When NaAuTe (space group P6₃/mmc, hexagonal) is calculated with vdW-DF, the cell volume per atom is 28.3 Å3/atom. When it is measured, the volume is 25.54 Å³/atom (diffraction).
We ran PET-OMAD-S (machine-learned potential) on platinum and found that its cell volume per atom is 15.0 Å3/atom. Measurements on Pt (Fm-3m) find a volume of 15.09 Å³/atom (diffraction).
We ran RPBE on L12 TiPd₃ (space group Pm3̄m, cubic) (remark: doubtful) and found that its DOS near EF (about ±0.2 eV) is 0.387 states/eV per atom.
We ran DFT-PBEsol on fcc indium and found that its crystal density is 7.501 g/cm^3, its avg. NN distance rNN is 3.300 Å, its lattice parameter a is 4.667 Å and its average of the 12 shortest interatomic distances from the In site is 3.300 Å. Measurements on In (I4/mmm) find a density of 7.286 g/cm³ (298 K).
We ran MACE-MPA-0 (machine-learned potential) on TaNbN₂ (space group P3m1, trigonal) and found that its c44 is 42.00 GPa.
We ran DFT-PBE on SnGe₄Si (space group P3m1, trigonal) and found that its lattice parameter a is 4.152 Å, its c-axis lattice parameter is 20.32 Å, its crystal density is 4.788 g/cm^3 and its avg. NN distance rNN is 2.494 Å.
We ran DFT (r2SCAN) on Pb₂HfNbO₆ (space group P4/mmm, tetragonal) (remark: doubtful: it includes the strain energy of another functional's geometry) and found that its formation enthalpy is -2.51 eV/atom.
When InBNP (space group P3m1, trigonal) is calculated with PBE+D3, the formation enthalpy is -0.20 eV/atom.
When SnGeSe2 (space group Pmc21) (+2% uniaxial strain along [100], other dimensions held) is calculated with rev-vdW-DF2, the harmonic average of the effective mass of holes over crystal directions is 0.392 m₀, the strain energy per atom is 2.147 meV per atom and the uniaxial stress (+ tensile, − compressive) is 1.412 GPa.
We ran DFT (LDA) on Cs2AgInCl6 double perovskite (space group Fm-3m) (+2% uniaxial strain along [111], other dimensions held) and found that its theoretical Eg is 0.67 eV.
When SiSn (space group P3̄m1, trigonal) is calculated with r²SCAN+rVV10 (remark: doubtful), the average band velocity magnitude at EF is 4.602 10⁵ m/s.
We ran SCAN on Ga₂AlPAs₂ (space group P3m1, trigonal) (-1.5% biaxial strain in the (11-20) plane) and found that its cell volume per atom is 21.4 Å3/atom.